Compound, Symmetry, lab value, Method, Remark, Result
rock-salt SrS, "Fm3̄m, #225", a = 6.019 Å, rev-vdW-DF2, -, unit-cell parameter a 6.008 Å
Ni3V2O8, Cmce, "a = 5.933, b = 11.385, c = 8.239 Å (diffraction, on the paper's own axes)", r2SCAN+U, -, unit-cell parameter a 5.920 Å; lattice parameter b 11.402 Å; lattice parameter c 8.238 Å
hexagonal Pd₂Si, -, "a = 6.48, c = 3.42 Å (C22)", B3LYP, -, unit-cell parameter a 6.525 Å; lattice parameter c 3.600 Å
B₂S₃-I, -, -, BEEF-vdW, -, unit-cell parameter a 4.355 Å; lattice parameter b 10.888 Å; lattice parameter c 19.278 Å; beta 94.92 °
L12 LiAl₃, -, "a = 4.01 Å (δ' (L1_2), precipitate in Al-Li alloys)", vdW-DF2, -, unit-cell parameter a 4.066 Å
Mo₅Ge₃, "P6₃/mcm, #193", -, r2SCAN+rVV10, -, unit-cell parameter a 7.397 Å; lattice parameter c 5.099 Å
Ag5SbS4, Cmc21, "a = 7.873, b = 12.467, c = 8.583 Å (diffraction, on the paper's own axes)", optB88-vdW, -, unit-cell parameter a 7.855 Å; lattice parameter b 12.391 Å; lattice parameter c 8.797 Å
FeI2, P-3m1, "a = 4.04, c = 6.75 Å (CdI2 type)", PBE+D3, D3 may have made this false, unit-cell parameter a 3.964 Å; lattice parameter c 6.599 Å
rhombohedral S, -, "a = 10.818, c = 4.28 Å", PBE0, it relaxed far from the starting structure, unit-cell parameter a 11.096 Å; lattice parameter c 5.555 Å
Ru3Sn7, Im-3m, "a = 9.353 Å (293 K, diffraction)", optB86b-vdW, -, unit-cell parameter a 9.409 Å
defect chalcopyrite ZnGa₂S₄, -, "a = 5.274, c = 10.44 Å (thiogallate)", rev-vdW-DF2, -, unit-cell parameter a 5.299 Å; lattice parameter c 10.413 Å
AlB2-type HfB₂, -, "a = 3.142, c = 3.476 Å", PBEsol, -, unit-cell parameter a 3.128 Å; lattice parameter c 3.446 Å
L12 Cu₃Au, "Pm3̄m, #221", a = 3.75 Å (L1_2), LAK, -, unit-cell parameter a 3.818 Å
hcp Zr, -, "a = 3.231, c = 5.148 Å (α, hcp, 298 K)", BEEF-vdW, -, unit-cell parameter a 3.237 Å; lattice parameter c 5.176 Å
Heusler Co₂MnSi, -, a = 5.654 Å (L2_1 Heusler), PBEsol, -, unit-cell parameter a 5.562 Å
GdFeO3-type YTiO₃, -, "a = 5.692, b = 7.623, c = 5.343 Å (290 K, X-ray diffraction, on the paper's own axes)", vdW-DF3-opt2, -, unit-cell parameter a 5.677 Å; lattice parameter b 7.608 Å; lattice parameter c 5.296 Å